DFT results

NiCuAl (Imma); MACE-MPA-0 (machine-learned potential); G_VRH: 62.05 GPa; Hill-averaged Young's modulus: 159.2 GPa; Poisson's ratio from the Hill-averaged bulk and shear moduli: 0.283; longitudinal sound speed in the polycrystalline material: 5.642 km s⁻¹; polycrystalline transverse sound velocity: 3.103 km s⁻¹; Debye temperature derived from elastic moduli: 440.0 K
HfRhPb (Pnma); DFT-r2SCAN; average DOS within approximately ±0.4 eV of the Fermi level: 0.529 states/eV per atom
Ga2TeSe4 (I4/m), +2% uniaxial strain along [001]; DFT-HSE06; calculated minimum direct band gap: 2.497 eV; hole effective mass mh* harmonically averaged over directions: 1.359 m₀; strain energy: 2.443 meV atom⁻¹; uniaxial tensile stress (negative in compression): 1.534 GPa
Ta2Co2AlBi (I-42d); DFT-r2SCAN; ΔEf: -0.14 eV per atom
Zn2CuGaSe4 (Amm2); MACE-MPA-0 (machine-learned potential) (remark: without LO-TO splitting); maximum zone-center phonon frequency (no LO-TO splitting): 239 1/cm
CrRhPd6 (P4/mmm), -3% biaxial strain in the (110) plane, other dimensions held; PBEsol+DMFT; long-time d-shell moment in the paramagnet (maximum over sites): 3.856 μB; instantaneous d-shell moment (maximum over sites): 4.033 μB
CBr4N2S3 (Pna21), at 1 GPa; r2SCAN+D3(BJ); maximum first-shell bond length around bromine: 2.671 Å; volumetric change: -6.261 %
FeIr6Cu (P4/mmm); rVV10; net magnetization: 0.38 μB per atom
YPt2Sn (P63/mmc), -3% uniaxial strain along [1-100]; DFT-PBEsol; atomic volume: 19.6 Å^3/atom
MgAg2GeSe4 (P1); DFT-HSE06; atomic volume: 26.1 Å^3/atom
Au2ScInS4 (P2221); DFT-HSE06; density ρ: 5.716 g/cm3; average distance from each atom to its closest neighbor: 2.368 Å; length of lattice vector a: 5.829 Å; lattice parameter b: 12.00 Å; unit-cell edge length c: 5.665 Å; avg. NN distance at the Au site (4 neighbors): 2.688 Å
MoPt4Ni4 (I4/mmm); EAM (force field); bulk modulus K: 204 GPa
Hf2ZrCr3N6 (P-62m); DFT-PBEsol; ΔEf: -0.97 eV per atom
Ga3AsBi2 (P4/mmm); DFT-HSE06; bulk modulus K: 50 GPa
dolomite-type Cd0.5Mg0.5CO3; HISS (remark: doubtful); hole effective mass mh* harmonically averaged over directions: 2.598 m₀
C20H20F6O4PS12 (P-1); BEEF-vdW; atomic volume: 13.4 Å^3/atom [expt.: volume 12.20 Å³/atom (293 K, diffraction)]